Q: What does GLLB-SC give for Cu<sub>2</sub>CdTiTe<sub>4</sub> [I-42m, tetragonal] (+1% uniaxial strain along [110], other dimensions held)?
A: The theoretical bandgap energy is 0.88 eV.

Q: What does HSE06@PBE give for Ga<sub>3</sub>Al<sub>3</sub>As<sub>2</sub>Sb<sub>4</sub> [Cm, monoclinic]?
A: The theoretical bandgap energy is 1.00 eV.

Task: estimate the BLYP result for HfV3O8 [Pmmm] (+4.5% biaxial strain in the (001) plane).
Answer: theoretical bandgap energy 0.00 eV

Q: What does LDA give for ZnC<sub>2</sub>S<sub>4</sub> [P2<sub>1</sub>/c, monoclinic] (-1.5% uniaxial strain along [001], other dimensions held)?
A: The theoretical bandgap energy is 0.00 eV.

Task: estimate the optB88-vdW result for Al<sub>2</sub>Cu [Fm-3m, cubic] (at 20 GPa).
Answer: theoretical bandgap energy 0.00 eV
As measured, Al2Cu (Al2Cu type, I4/mcm) at ambient pressure has a band gap of 0 eV (a metal, no gap).

Q: What does rev-vdW-DF2 give for ordered Ge<sub>0.25</sub>Si<sub>0.75</sub>C [Pmm2, orthorhombic] (-1% biaxial strain in the (001) plane)?
A: The theoretical bandgap energy is 0.00 eV.

Q: What does HSEsol give for Al<sub>3</sub>As<sub>2</sub>Sb [P3m1, trigonal]?
A: The theoretical bandgap energy is 1.33 eV.

Q: What does B3LYP give for La<sub>2</sub>YLuO<sub>6</sub> [P3m1, trigonal] (-3% biaxial strain in the (0001) plane)?
A: The theoretical bandgap energy is 5.29 eV.

Q: What does revPBE give for HfPtSi [F-43m] (on the lattice of TiPtSi)?
A: The theoretical bandgap energy is 1.49 eV.

Task: estimate the HSE06 result for ordered Cd<sub>0.5</sub>Zn<sub>0.5</sub>F<sub>2</sub> [Cmmm, orthorhombic].
Answer: theoretical bandgap energy 5.26 eV

Q: What does B3LYP give for ordered AlP<sub>0.5</sub>As<sub>0.5</sub> [R3m, rhombohedral] (on the lattice of Ga2PAs)?
A: The theoretical bandgap energy is 2.68 eV.

Task: estimate the GW (G0W0@PBEsol) result for GeSi<sub>2</sub> [Imma, orthorhombic] (at 6 GPa).
Answer: theoretical bandgap energy 0.84 eV

Task: estimate the LDA result for W<sub>2</sub>MoS<sub>4</sub>Se<sub>2</sub> [P3m1, trigonal] (+2% uniaxial strain along [0001]).
Answer: theoretical bandgap energy 0.77 eV

Task: estimate the LDA result for tetragonal palladium monoxide.
Answer: theoretical bandgap energy 0.00 eV
Experiment gives it a band gap of 0.8 eV.

Q: What does HSE06@PBE give for HfSn<sub>2</sub>SiO<sub>8</sub> [Pmmm, orthorhombic] (-2% biaxial strain in the (001) plane)?
A: The theoretical bandgap energy is 3.87 eV.

Q: What does GW (G0W0@PBE) give for barium disulfide [C2/c, monoclinic]?
A: The theoretical bandgap energy is 3.19 eV.
When BaS2 (C2/c) is measured, the band gap is 2.72 eV (nanostructure, diffuse reflectance).

Task: estimate the r²SCAN result for 2H-aluminum monophosphide.
Answer: theoretical bandgap energy 2.30 eV
Experiment gives AlP (F-43m) a band gap of 2.45 eV (300 K).

Q: What does PBEsol give for In2AsP [P-4m2] (-2.4% biaxial strain in the (001) plane) (remark: doubtful: the gap is so narrow that the bands may be crossed or inverted)?
A: The theoretical bandgap energy is 0.08 eV.

Q: What does r²SCAN give for Ru<sub>2</sub>PtNi [P2/m, monoclinic] (at 12 GPa)?
A: The theoretical bandgap energy is 0.00 eV.

Task: estimate the PBEsol result for NaCuB2Te4 [I422].
Answer: theoretical bandgap energy 0.00 eV

Q: What does PBEsol give for Nb<sub>2</sub>TiCrN<sub>4</sub> [P2/m, monoclinic]?
A: The theoretical bandgap energy is 0.00 eV.

Task: estimate the PBE result for Os<sub>2</sub>HgZn<sub>4</sub>Ga [R-3m, rhombohedral].
Answer: theoretical bandgap energy 0.00 eV

Q: What does PBEsol give for Mn6RuPdN2 [P4/mmm] (remark: doubtful)?
A: The theoretical bandgap energy is 0.00 eV.

Task: estimate the r²SCAN result for GeZrTi<sub>2</sub>O<sub>8</sub> [Cmm2, orthorhombic].
Answer: theoretical bandgap energy 2.09 eV

Task: estimate the GLLB-SC result for ordered Ga<sub>0.25</sub>Al<sub>0.75</sub>N [P3m1, trigonal] (-1.5% biaxial strain in the (0001) plane).
Answer: theoretical bandgap energy 5.33 eV
Measurements on Ga0.25Al0.75N (alloy, wurtzite, P63mc) find a band gap of 5.25 eV (film, 300 K, deep-UV photoluminescence).

Q: What does HSE06 give for CuPt-ordered In<sub>0.5</sub>Ga<sub>0.5</sub>Sb (-0.75% biaxial strain in the (0001) plane)?
A: The theoretical bandgap energy is 0.00 eV.
In the lab, unstrained In0.5Ga0.5Sb (alloy, F-43m) shows a band gap of 0.43 eV.

Task: estimate the AM05 result for KLaRu<sub>2</sub>O<sub>6</sub> [P4/mmm, tetragonal] (+2.4% shear strain between [110] and [001]).
Answer: theoretical bandgap energy 0.00 eV

Q: What does HSE06 give for Ba<sub>2</sub>ZrTiO<sub>6</sub> [P4/mmm, tetragonal] (at 8 GPa)?
A: The theoretical bandgap energy is 3.79 eV.
In the lab, Ba2ZrTiO6 (alloy, Pm-3m) at ambient pressure shows a band gap of 3.3 eV (diffuse reflectance).

Task: estimate the HSE06@PBE result for zinc-blende ZnSe [F-43m] (+1.2% uniaxial strain along [110]).
Answer: theoretical bandgap energy 2.31 eV
Measurements on unstrained ZnSe (F-43m) find a band gap of 2.67 eV (300 K, direct).

Task: estimate the GW (G0W0@PBE) result for BaCdFeH<sub>6</sub> [F-43m, cubic].
Answer: theoretical bandgap energy 1.85 eV

Q: What does PBE0@PBE give for Mg<sub>2</sub>ZnO<sub>3</sub> [P-3m1, trigonal] (-2.4% biaxial strain in the (0001) plane)?
A: The theoretical bandgap energy is 5.81 eV.

Task: estimate the PBE+D3(BJ) result for ordered AlSb<sub>0.5</sub>As<sub>0.5</sub> [P-4m2, tetragonal].
Answer: theoretical bandgap energy 0.83 eV